First-principles data

Crystal, Symmetry, Theory, Result, measured
skutterudite CoAs3, Im-3, vdW-DF-cx, volume 17.1 Å³/atom, volume 17.20 Å³/atom (diffraction)
hcp Sc, P63/mmc, SCAN, magnetic moment 0.65 μB/atom, -